Simulation summary

Measurements on NaNO2 (Imm2) find a bulk modulus of 21.9 GPa (single crystal, X-ray diffraction in a diamond anvil cell). Calculations on NaNO2 (space group Imm2) with r2SCAN+D3 yield a bulk elastic modulus of 33 GPa.